BaCr10O15 (Cmce): theory against experiment

Volume
- measured: 10.51 Å³/atom (diffraction)
- calculated, r2SCAN+U: 10.63 Å³/atom